Simulation summary

Hf2ZrS6 [P-3m1], As_S center (site 2 of 3), on 1 of 24 sublattice sites / r2SCANh (remark: doubtful) / net μ_spin per cell 0.000 μB / highest spin magnetic moment among all atomic sites 0.000 μB
orthorhombic Ni2Si, (010) surface plane, d_slab = 3.7 Å / PBEsol / E_vac − E_F 4.91 eV [observed: Ni2Si (Pnma): work function 4.79 eV (polycrystal)]
GaAlO3 [P1], neutral V_O center (site 4 of 6), 30-atom cell, μ_i = μ_i(pure element) / SevenNet-l3i5 (machine-learned potential) / energy of formation 6.69 eV
Pb2FeNbO6 [Pmm2] / PBEsol (remark: not the ground state; doubtful: the moment doesn't fit the electron count, so bands are partly filled on this k-mesh) / highest spin magnetic moment among all atomic sites 3.413 μB [observed: PbFe0.5Nb0.5O3 (alloy, rhombohedral perovskite, R3): ordered moment 0.8 μB (polycrystal, for Fe, 77 K, neutron diffraction)]
Pb3SSeTe [I4mm], (110) surface, 9.3 Å film / r2SCAN (remark: doubtful: it includes the strain energy of another functional's geometry) / surface energy per unit area 0.23 J/m^2
AlBAs2 [R3m], (11-20) surface plane, d_slab = 3.7 Å / PBE / ionization potential 5.49 eV
Cs4BiNbBr4Cl8 [C2/m] / r2SCAN / enthalpy of formation -1.77 eV per atom
1T-TaSe2, with -3% equibiaxial strain applied parallel to (0001) / PBE+D3(BJ) / electronic DOS in a window of about ±0.4 eV centered on the Fermi energy 0.439 states/eV per atom
Na2ZnGeO4 [C2221], (110) surface plane, d_slab = 10.9 Å / SCAN / EA 2.58 eV
2H-SnS2, 2D slab, thickness 1 layer / optB88-vdW / cleaving energy 0.38 J/m^2
hcp Co [P63/mmc], (0001) surface plane, d_slab = 12.1 Å / PBE / mean nearest-neighbour distance 2.436 Å / film thickness measured between the outermost atomic centers 10.01 Å / smallest interatomic separation 2.426 Å
MgZnSi2N4 [Pc] / r2SCAN (remark: doubtful: it includes the strain energy of another functional's geometry) / enthalpy of formation -1.13 eV per atom
Cu2InGaO4 [P-3m1] / PBE (remark: doubtful) / directional harmonic mean hole mass ⟨1/m_h*⟩⁻¹ 2.796 mₑ
InAlPAs [R3m], Si_P center (next to 1 Al and 3 In), on 1 of 8 sublattice sites / PBEsol (remark: doubtful) / net μ_spin per cell 0.414 μB / highest spin magnetic moment among all atomic sites 0.041 μB
Ga4AlP5 [I-4m2] / MACE-MPA-0+D3(BJ) (machine-learned potential) / lowest optical-branch frequency at the BZ center (negative for an imaginary mode) 72.29 cm⁻¹
wurtzite GaAs / SevenNet-l3i5 (machine-learned potential) / volume 23.8 Å³/atom [observed: GaAs (F-43m): volume 22.59 Å³/atom (diffraction)]